When HfSn2N4 (P21/m) (at 5 GPa) is calculated with PBE, the average volume per atom is 15.9 Å³/atom.

When OsMg2H6 (#225) (+3% isotropic strain within the (111) plane) is calculated with PBEsol, the average volume per atom is 8.4 Å³/atom.

When ZnCdCaS3 (#156) is calculated with PBEsol+D3, the average volume per atom is 24.1 Å³/atom.

When GaCuSSe (#25) (-2% isotropic strain within the (001) plane) is calculated with PET-OMAD-S+D3(BJ) (machine-learned potential), the average volume per atom is 18.9 Å³/atom.

When Mo3WS8 (#44) is calculated with GFN1-xTB (tight binding) (remark: doubtful: it relaxed to a cell whose proportions differ from the given one's by over 8%), the average volume per atom is 17.6 Å³/atom.

We ran PET-OMat-S (machine-learned potential) on CoCu (Pmm2) (+1.5% biaxial strain in the (001) plane) and found that its average volume per atom is 11.5 Å³/atom.

We ran Stillinger-Weber (force field) on ZnHgCdSe3 (#156) and found that its average volume per atom is 26.0 Å³/atom.

When GaInO3 (#194) is calculated with SevenNet-l3i5 (machine-learned potential), the average volume per atom is 12.0 Å³/atom. In the lab, it shows a volume of 11.42 Å³/atom (diffraction).

We ran PBEsol+D3(BJ) on Mg5ZnO6 (Cmmm) (at 4 GPa) and found that its average volume per atom is 9.1 Å³/atom.

When H2HgSnO4 (#26) (-1% isotropic strain within the (001) plane) is calculated with PBEsol, the average volume per atom is 10.8 Å³/atom.

When NbTaLi2O6 (#146) is calculated with PET-MAD-S 1.6 (machine-learned potential), the average volume per atom is 11.1 Å³/atom.

We ran LDA on InPS4 (#82) (-2% isotropic strain within the (001) plane) and found that its average volume per atom is 22.1 Å³/atom. In experiments on unstrained InPS4 (I-4), the volume is 23.87 Å³/atom (diffraction).

When cadmium telluride (uniaxial [001] strain of +0.5%) is calculated with r2SCAN, the average volume per atom is 35.3 Å³/atom. In the lab, unstrained CdTe (F-43m) shows a volume of 34.01 Å³/atom (diffraction).

When tetranickel nitride (#215) is calculated with LDA, the average volume per atom is 10.0 Å³/atom.

We ran LDA on Ge2Si (I-4m2) and found that its average volume per atom is 21.6 Å³/atom.

We ran rev-vdW-DF2 on PdSn2 (#139) and found that its average volume per atom is 22.0 Å³/atom. In the lab, PdSn2 (I41/acd) shows a volume of 21.37 Å³/atom (diffraction).